At the DFT (LDA) level, Sn3SiGe3C (P3m1) shows an average volume per atom of 23.5 A^3/atom.
According to rev-vdW-DF2, an isolated sheet of TiZrTe4 (P2/m) (2L) (remark: doubtful: the k-mesh, or the interpolation on it, may be too coarse) has a DOS within ~0.2 eV of EF of 0.344 states/eV per atom.
According to DFT-PBEsol, rock salt scandium nitride(001) (Fm-3m) (film thickness 11.3 Å) has a work function Φ of 3.64 eV.
At the vdW-DF-C09 level, Co3Mn(111) (Pm-3m) (film thickness 5.9 Å) (remark: doubtful) shows a DOS within ~0.2 eV of EF of 1.723 states/eV per atom.
According to PBEsol+D3(BJ), Ga3InSe4 (P2_1/m) has a me* of 0.10 m₀.
According to DFT-PBE, the neutral Sn_{Mn} defect in ilmenite-type manganese metastannate (40 atoms/cell) has a computed maximum gap around the Fermi energy of 0.833 eV and a computed gap between the highest occupied and lowest unoccupied levels of 0.833 eV.
At the r²SCAN+D3(BJ) level, the (0001) surface of 4H-Ag (P63/mmc) (16.3 Å film) shows a DOS within ~0.2 eV of EF of 0.276 states/eV per atom.
At the DFT-PBEsol level, Cu3Ti-type SnCu3(100) (film thickness 4.3 Å) shows a DOS within ~0.2 eV of EF of 0.511 states/eV per atom.
According to DFT-PBE, NiCoSi2(100) (P2_1) (film thickness 4.5 Å) has a DOS within ~0.2 eV of EF of 0.566 states/eV per atom.
According to PET-OMat-S (machine-learned potential), TiIn2MgN4 (P-6m2) has an enthalpy of formation of -0.43 eV/atom.
According to DFT (LDA), an isolated sheet of ZrSSe (P3m1) (1 ML) has an energy of cleavage of 0.26 J/m2.
At the DFT-r2SCAN level, Cu2SrN2(110) (P2/m) (film thickness 12.5 Å) shows a DOS within ~0.2 eV of EF of 0.672 states/eV per atom.
According to PBE0@PBE, a (0001) slab of silica (SiO2) (with a thickness of about 7 Å) has a computed direct band gap of 6.234 eV.
At the r²SCAN+rVV10 level, the neutral O_{i} defect in alpha-SnBaP2O8 (36-atom supercell, referenced to the pure elements) shows a formation energy of 2.01 eV.
According to DFT-r2SCAN, S substituting for P in B6P (R-3m) (1 in 4) has a total spin moment per cell of 0.998 μB and a largest local spin magnetic moment μ_spin of 0.351 μB.
According to PBE+D3(BJ), Al2InP3 (Imm2) (remark: doubtful: it includes the strain energy of another functional's geometry) has an enthalpy of formation of -0.44 eV/atom.
According to DFT-PBEsol, the neutral V_{Ga} defect in Al2GaInO6 (R3) (40 atoms/cell) has a total spin moment per cell of 3 μB and a largest local spin magnetic moment μ_spin of 0.364 μB.
At the PBE+D3(BJ) level, an isolated sheet of rhombohedral bismuth triiodide (R-3) (2L) shows an ionization potential (IP) of 6.38 eV. When BiI3 (R-3) is measured, the ionisation energy is 6.3 eV (film, ultraviolet photoelectron spectroscopy).
At the DFT-r2SCAN level, PbSb2O6-type calcium metaantimonate(11-20) (film thickness 5.3 Å) shows a γ_surf of 1.28 J/m2.
According to HSE03, the neutral V_{Mo} defect in MoSSe (P6_3mc) (24 atoms/cell) has a total spin moment per cell of 0.001 μB and a largest local spin magnetic moment μ_spin of 0.001 μB.
At the DFT-PBEsol level, the Nb_{W} defect in tetragonal tungsten disilicide (-0.5% (001) epitaxial strain, dopant fraction 1/9) shows a unit cell dimension a of 3.188 angstrom, a lattice parameter c of 7.876 angstrom, an average distance from the dopant site to its 10 nearest neighbors of 2.618 angstrom and a relative change in mean atomic volume of 0.551 %.
At the DFT-HSE06 level, an isolated sheet of WCu2P2Cl2 (remark: doubtful) shows an ionization potential (IP) of 5.05 eV.
According to DFT (LDA), MnFePt6 (Fm-3m) (remark: not the ground state) has a computed band gap Eg of 0.00 eV.
At the LAK level, Ta3CN2 (R32) shows an enthalpy of formation of -0.93 eV/atom.
According to DFT-r2SCAN, the neutral V_{O} defect (next to 2 Nb) in WNbCsO6 (Imma) (36 atoms/cell) (remark: doubtful) has a total spin moment per cell of 2 μB.
According to HSE06@PBE, SiGe(10-10) (R-3m) (H-capped slab of thickness 5.7 Å) has a computed direct band gap of 2.347 eV.
According to DFT-PBE, CdMgSe2(11-20) (P3m1) (film thickness 8.6 Å) has a CBM depth below vacuum of 4.01 eV.
According to MEAM (force field), Fe2Mn(10-10) (P-3m1) (film thickness 6.8 Å) has a γ_surf of 2.06 J/m2.
According to vdW-DF, the neutral V_{Al} defect (site 1 of 3) in Al6P5N (P31m) (36-atom supercell, referenced to the pure elements) (remark: doubtful: it includes the strain energy of another functional's geometry) has a formation energy of 5.27 eV.
At the DFT-PBEsol level, ZrTi3N4 (C2/m) shows a unit cell dimension a of 10.07 angstrom, a lattice parameter b of 3.039 angstrom, a lattice parameter c of 5.286 angstrom, a ρ of 6.062 g/cm³, a mean nearest-neighbour (NN) spacing of 2.096 angstrom and a conventional unit cell angle β of 99.98 °.
At the DFT-PBE level, VTaO5(010) (P2_1/m) (film thickness 5.6 Å) (remark: doubtful: the cells may differ in a second way, such as a distortion that only some of them made, so their differences needn't come from the stated change) shows a computed band gap Eg of 2.07 eV.
According to DFT-PBEsol, the O_{N} defect (site 1 of 3) in AlTi4N5 (R-3m) (dopant: O, 20%) has a DOS within ~0.4 eV of EF of 0.341 states/eV per atom.